DFT results

* BaHfO₂F₂ (R3m): HSE06@PBE calculated smallest direct gap 6.356 eV
* lambda-Ta2O5 (Pbam), at 10 GPa: GLLB-SC CBM effective mass 0.70 m_e
* TaNb3P4 (Pmm2), +2.4% biaxial strain in the (010) plane, other dimensions held: MACE-MPA-0 (machine-learned potential) strain energy 23.33 meV/atom, average in-plane stress (tensile positive) 9.264 GPa
* omega-phase titanium, +0.5% uniaxial strain along [11-20]: DFT-PBE unit cell dimension c 2.830 angstrom, mass per unit volume 4.624 g/cc, ⟨dNN⟩ 2.702 angstrom, d_min(Ti–first shell) 2.638 angstrom, longest Ti–X distance (X = first-shell neighbor) 3.006 angstrom, average transverse strain -0.128 %; vs observed: unstrained Ti (P63/mmc): density 4.5 g/cm³ (298 K); unstrained Ti (ω, hexagonal, P6/mmm): a = 4.625, c = 2.813 Å (298 K)
* Tl₂N₂O₃S₃ (Pm): revPBE hole conductivity effective mass (directional harmonic mean) 1.613 m_e
* wurtzite aluminum nitride: GW (G₀W₀@PBE) calculated smallest direct gap 5.796 eV; vs observed: band gap 6.2 eV (wurtzite, 300 K, direct)
* Sr3Ti4Cr2O15 (C2): PBE+U formation energy -3.15 eV per atom
* Ge2NCl, sheet: DFT-PBE calculated bandgap energy 0.67 eV
* Sn3Ge2Si (Cm), -3.6% uniaxial strain along [100]: DFT-r2SCAN mean atomic volume 27.5 Å³/atom
* beta-silicon nitride (P6₃/m): non-SCC DFTB (tight binding) mean atomic volume 10.5 Å³/atom; vs observed: volume 10.39 Å³/atom (150 K, diffraction)
* LiMnF₃ (R3̄): DFT-PBE (remark: not the ground state) maximum spin magnetic moment on a single atom 4.556 Bohr magnetons, structural energy difference relative to the Pccn form 15.07 meV/atom
* Y₂In₃N₅ (I4/mmm): DFT-PBE mean atomic volume 14.0 Å³/atom
* InSe, sheet: r2SCAN+rVV10 ionization energy 5.67 eV
* Ni₄PtGe (P6̄m2): DFT-r2SCAN average DOS within approximately ±0.2 eV of the Fermi level 1.185 states/eV per atom
* CaCrO4 (I41/amd), +1.5% biaxial strain in the (001) plane: PET-OMat-S (machine-learned potential) mean atomic volume 14.5 Å³/atom; vs observed: unstrained CaCrO4 (I41/amd): volume 13.89 Å³/atom (diffraction)
* Ga4Al2SbPAs4 (C2), +2% biaxial strain in the (001) plane, other dimensions held: DFT (LDA) calculated bandgap energy 0.26 eV
* CuPt-ordered In₀.₅Al₀.₅P (R3m): DFT-PBEsol CBM effective mass 0.32 m_e
* monoclinic gadolinia (C2/m): rigid-ion Morse (force field) mean atomic volume 14.8 Å³/atom; vs observed: Gd2O3 (Ia-3): volume 15.80 Å³/atom (293 K, diffraction)
* Ti₄C₃N (Pm3̄m): PET-OMat-S (machine-learned potential) lowest zone-center optical phonon frequency (negative if imaginary) 287.4 cm⁻¹
* BaAlGa (P6̄m2): PET-MAD-S 1.6 (machine-learned potential) bulk modulus B0 39 GPa
* Hf₂MoN₃ (Immm): PET-OMat-S (machine-learned potential) (remark: without LO-TO splitting) highest phonon wavenumber at q = 0 (without LO–TO splitting) 520 cm⁻¹
* MnZnO₂ (P3m1), spins alternating (0001) planes: DFT-PBEsol length of lattice vector a 3.294 angstrom, unit cell dimension c 5.312 angstrom, mass per unit volume 5.066 g/cc, ⟨dNN⟩ 1.997 angstrom
* lead(II) sulfide (PbS) (Cmcm): rev-vdW-DF2 length of lattice vector a 4.137 angstrom, lattice parameter b 11.72 angstrom, unit cell dimension c 4.289 angstrom, mass per unit volume 7.641 g/cc, ⟨dNN⟩ 2.712 angstrom, smallest separation between any lead atom and another atom 2.712 angstrom; vs observed: PbS (galena, Fm-3m): density 7.6 g/cm³
* TiSnTe₄ (Imma): DFT-r2SCAN average DOS within approximately ±0.4 eV of the Fermi level 0.498 states/eV per atom
* 3C-SiC (F-43m): PET-OMAD-S (machine-learned potential) energy relative to wurtzite -6.20 meV/atom
* Re₃MoO₁₂ (Im3̄m): revPBE (remark: doubtful: it includes the strain energy of another functional's geometry) formation energy -1.56 eV per atom
* KInTe₂ (I4/mcm), +3% biaxial strain in the (110) plane: DFT-PBE strain perpendicular to the (110) plane -1.526 %
* RbCdCrF₆ (Imma): PBE+U maximum spin magnetic moment on a single atom 2.900 Bohr magnetons
* sillimanite (Al₂SiO₅) (Pnma), +0.8% biaxial strain in the (100) plane: DFT-r2SCAN mean atomic volume 10.4 Å³/atom; vs observed: unstrained Al2SiO5 (Pnma): volume 10.38 Å³/atom (298 K, diffraction)
* ordered Mg₀.₅Hg₀.₅Se (P3m1), -1.5% uniaxial strain along [1-100]: DFT-PBEsol calculated smallest direct gap 0.218 eV
* hexagonal-diamond germanium, +3% uniaxial strain along [11-20], other dimensions held: rev-vdW-DF2 lowest zone-center optical phonon frequency (negative if imaginary) 47.51 cm⁻¹
* LiPt (P2₁3): PET-MAD-S 1.6 (machine-learned potential) mean atomic volume 13.3 Å³/atom; vs observed: LiPt (P-6m2): volume 13.62 Å³/atom (diffraction)